Compound	Space group	System	Theory	Remark	Result	experiment
HoAu3	Pmmn	-	optB86b-vdW	-	mean atomic volume 19.4 A^3/atom	volume = 19.13 Å³/atom (diffraction)
smithsonite (zinc(II) carbonate)	-	-	PBE+D3	-	formation energy from the elements -1.44 eV atom⁻¹	formation enthalpy = -812.78 kJ/mol (298.15 K)
AlO(OH)	Pmn21	-	r²SCAN	-	mean atomic volume 7.0 A^3/atom	volume = 7.05 Å³/atom (diffraction)
Pd2Ga	#62	-	GGA-PBE	-	a-axis length 5.580 Å; cell parameter along the b axis 4.101 Å; unit-cell parameter c 7.884 Å	a = 5.483, b = 4.056, c = 7.786 Å (295 K, diffraction, on the paper's own axes)
spinel CuRh2S4	Fd-3m	-	AM05	-	mean atomic volume 16.4 A^3/atom	volume = 16.76 Å³/atom (diffraction)
perovskite rubidium cobalt trifluoride	-	-	r²SCAN+U, with HSE06's ε∞	with the DFT code's ε∞	static relative permittivity 6.1	static permittivity = 6.14 (capacitance at 100 kHz)
NaCeP2Se6	#14	-	rVV10	-	a-axis length 12.250 Å; cell parameter along the b axis 7.724 Å; unit-cell parameter c 11.823 Å; ∠(a, c) 111.24 deg	-
beryllium aluminium oxide	#62	-	BLYP	-	formation energy from the elements -3.13 eV atom⁻¹	formation enthalpy = -2301.2 kJ/mol (orthorhombic, 298 K)
strontium indium oxide	#62	r2SCAN-optimized structure	G₀W₀@HSE06	-	theoretical energy gap 4.27 eV	band gap = 3.8 eV (orthorhombic, powder, UV-vis diffuse reflectance)
C15 NbCr2	-	-	optB88-vdW	-	formation energy from the elements -0.02 eV atom⁻¹	formation enthalpy = -5 kcal/mol (298 K)
orthorhombic YFeO3	Pnma	-	r²SCAN+rVV10	with HSE06's ε∞	maximum phonon frequency at Γ with the non-analytical term correction 696 cm⁻¹	-
alpha-TiAu	-	-	AM05	-	a-axis length 3.303 Å; unit-cell parameter c 6.007 Å	a = 3.33 Å (TiCu type (B11), room-temperature phase)
chalcopyrite silver selenogallate	#122	-	DFT-LDA	-	effective isotropic shear modulus μ 20.4 GPa; Young's modulus (isotropic average) 55.6 GPa; isotropic Poisson ratio ν 0.363; elastic tensor component C11 87.6 GPa; elastic tensor component C12 60.5 GPa; elastic tensor component C13 58.3 GPa	C11 = 80.1 GPa (inelastic neutron scattering), C12 = 51.6 GPa (inelastic neutron scattering), C13 = 52.6 GPa (inelastic neutron scattering)
Cs2Sb	Pnma	-	HSE	it relaxed far from the starting structure	theoretical direct gap Eg^dir 0.69 eV	-
ferberite (FeWO4)	P2/c	-	r²SCAN0	-	m_spin(Fe) 3.46 Bohr magnetons	ordered moment = 4.75 μB (for Fe, 30 K, neutron powder diffraction)
rocksalt baria	#225	-	MS2	-	mean atomic volume 21.1 A^3/atom	-
spinel CdCr2S4	Fd-3m	-	r²SCAN+D4	-	m_spin(Cr) 2.79 Bohr magnetons	ordered moment = 3 μB (normal cubic spinel, single crystal, for Cr, 2 K, SQUID magnetometry)
A15 Nb3Pb	Pm-3n	-	GGA-PBE	-	a-axis length 5.371 Å	a = 5.27 Å (Cr3Si type)
Tb4GaSbS9	#41	-	optB88-vdW	-	mean atomic volume 22.2 A^3/atom	volume = 21.94 Å³/atom (293 K, diffraction)
TiMn2	#194	-	DFT-LDA	-	formation energy from the elements -0.27 eV atom⁻¹	formation enthalpy = -86.75 kJ/mol (298 K, drop calorimetry)
hexagonal copper(II) sulphide	-	-	optB88-vdW	-	mean atomic volume 17.3 A^3/atom	volume = 17.01 Å³/atom (diffraction)
Nd10OSe14	#142	-	revTPSS	-	mean atomic volume 25.3 A^3/atom	volume = 25.10 Å³/atom (293 K, diffraction)
B2 thallium monochloride	-	-	PBE+D3	D3 may have made this false	ε∞ 4.98	electronic permittivity = 5.05 (from squared refractive index)
klockmannite cupric selenide	#194	-	PET-OMATPES (a learned potential that was trained on r²SCAN), at its own relaxed structure and not DFT's	-	formation energy from the elements -0.18 eV atom⁻¹	formation enthalpy = -39.6 kJ/mol (at 298 K, by calorimetry)